DFT results

| Crystal | Space group | System | experiment | Theory | Result |
|---|---|---|---|---|---|
| zinc-blende AlP | F-43m | +1% uniaxial strain along [110] | unstrained AlP (cubic, F-43m): density 2.4 g/cm³ (300 K) | r2SCAN | volumetric mass density 2.337 g/cm3; mean nearest-neighbour (NN) spacing 2.370 angstrom; shortest P nearest-neighbour distance 2.370 angstrom; d$_{max}$ from P to its first coordination shell 2.377 angstrom; mean transverse strain ε$_{trans}$ -0.249 % |
| ordered Ag$_2$ZnIn$_{0.5}$Ga$_{0.5}$ | Cmmm | uniaxial [001] strain of +1.5% | - | PBEsol | D(E) averaged from about 0.2 eV below to about 0.2 eV above E$_F$ 0.274 states/eV per atom |
| ordered Sn$_{0.5}$Si$_{0.5}$S$_2$ | I$\bar{4}$ | - | - | PBEsol | Debye temperature from elastic constants 223.5 K |
| MgCd3Te4 | Pmm2 | - | - | r2SCAN | cell volume per atom 34.9 Å³/atom |
| SrAl2O4 | Pnma | at 5 GPa | SrAl2O4 (P21) at ambient pressure: optical gap 6.5 eV (onset of fundamental absorption in VUV spectra) | r2SCAN+rVV10 | theoretical band gap E$_g$ 5.19 eV |
| HfTi$_2$InC | P4/mmm | - | - | r2SCAN+SOC | cell volume per atom 16.2 Å³/atom |
| AgAl$_7$ | Cmmm | - | - | PET-MAD-S 1.6 (machine-learned potential) | cell volume per atom 16.0 Å³/atom |
| W$_2$RhAl | I4/mmm | in the unit cell of W$_2$RhCo | - | PBEsol | electrical resistivity at 300 K 30.8 uOhm cm |